DFT results

Task: estimate the PBEsol result for VNi2Si2 (I4/mmm).
Answer: formation energy -0.45 eV/atom

Task: estimate the optB88-vdW result for orthorhombic Ba2CuS3 (#71).
Answer: density of states within about 0.2 eV of the Fermi level 0.125 states/eV per atom

Task: estimate the PBEsol result for orthorhombic CrHfPt4 (#47) (lattice fixed to that of HfMoPt4).
Answer: lowest optical phonon at the zone centre (negative if imaginary) 54.74 cm⁻¹

Q: What does HSE06 give for MoSi2-type AlAu2 (#139) (ε = +1.6% along [110], all other strain components zero)?
A: The computed band gap is 0.00 eV.
Experimentally, unstrained AlAu2 (phase not stated) has a band gap of 0 eV (metallic, no gap).

Task: estimate the HSE06 result for rhombohedral As7Ga5In2 (#160).
Answer: computed smallest direct gap 0.689 eV

Task: estimate the r2SCAN result for CuAu-ordered CuInS2.
Answer: density 4.745 g/cm³, mean distance to the nearest neighbour 2.357 Å, lattice constant a 3.932 Å, lattice constant c 5.489 Å and mean distance from the In site to its 4 nearest neighbours 2.488 Å
Experimentally, it has a = 3.932, c = 5.498 Å (single crystal, single-crystal X-ray diffraction). Experimentally, CuInS2 (chalcopyrite, I-42d) has a density of 4.75 g/cm³.

Q: What does HSE06 give for cubic ordered ZnS0.25Se0.75 (#215) (6 GPa)?
A: The computed smallest direct gap is 2.928 eV.

Task: estimate the r2SCAN result for BaAg2SiTe4 (I222) (remark: without LO-TO splitting).
Answer: highest zone-center phonon frequency 351 cm-1